Calculated properties

| compound | space group | system | expt. | functional | remark | result |
|---|---|---|---|---|---|---|
| tetragonal Cd5STe4 | #119 | - | - | vdW-DF-cx | doubtful: it includes the strain energy of another functional's geometry | formation energy from the elements -0.37 eV/atom |
| tetragonal KNa3Pt2H4 | #115 | - | - | WC | - | arithmetic mean of the Voigt and Reuss shear moduli 8.42 GPa; modulus of elasticity (Hill average) 22.45 GPa; c11 43.23 GPa; c12 18.39 GPa; c13 13.72 GPa |
| Al4AsSb3 | P3m1 | +1.5% uniaxial strain along [0001] | - | r²SCAN | - | theoretical electronic band gap 0.68 eV |
| trigonal NiRu2Al3 | #164 | - | - | DFT-LDA | - | N(E) within ~0.2 eV of EF 0.230 states/eV per atom |
| trigonal TaW2S2Se4 | #156 | - | - | rVV10 | - | N(E) within ~0.2 eV of EF 0.499 states/eV per atom; arithmetic mean of the Voigt and Reuss shear moduli 26.74 GPa; modulus of elasticity (Hill average) 67.14 GPa; c11 138.4 GPa; c12 13.97 GPa; c13 24.29 GPa |
| FeB-type HfSi | Pnma | - | - | GGA-PBEsol | - | N(E) within ~0.2 eV of EF 0.223 states/eV per atom; arithmetic mean of the Voigt and Reuss shear moduli 101.4 GPa; modulus of elasticity (Hill average) 251.8 GPa; νH 0.242; aggregate compressional wave velocity VP 5.380 km/s; S-wave velocity of the polycrystalline material 3.140 km/s |
| Ge2Sn4Se5Te | P3m1 | -1.5% biaxial strain in the (11-20) plane | - | SevenNet-l3i5 (machine-learned potential) | without LO-TO splitting | highest-frequency Γ mode without LO–TO splitting 176 cm⁻¹ |
| tetragonal CsRbSr2As2 | #99 | - | - | HSE | - | theoretical electronic band gap 1.42 eV |
| rhombohedral Sc2Se2Te | #166 | - | - | MGGAC | - | theoretical electronic band gap 1.71 eV |
| orthorhombic GeSi5C6 | #25 | - | - | GGA-PBEsol | - | formation energy from the elements -0.16 eV/atom |
| SbO2At | Cmcm | +2% biaxial strain in the (001) plane, other dimensions held | - | rVV10 | doubtful | N(E) within ~0.2 eV of EF 0.578 states/eV per atom |
| W3Mo5 | Im-3m | - | - | PET-OMat-S (machine-learned potential) | - | volume per atom 15.9 Å³ per atom |
| monoclinic Cs2Al2P2S | #12 | -2% biaxial strain in the (001) plane | - | HSE12s+SOC | - | theoretical electronic band gap 2.51 eV |
| orthorhombic Fe3PtPd2 | #65 | - | - | GGA-PBEsol | - | volume per atom 13.3 Å³ per atom |
| orthorhombic Cs2HgIBr3 | #71 | - | - | optB88-vdW | - | average electron effective mass 0.50 mₑ |
| cubic cesium cadmium chloride | #221 | - | CsCdCl3 (6-layer polytype, P63/mmc): formation enthalpy -873 kJ/mol (powder, 298.1 K, solution calorimetry) | GGA-PBEsol | - | formation energy from the elements -1.53 eV/atom |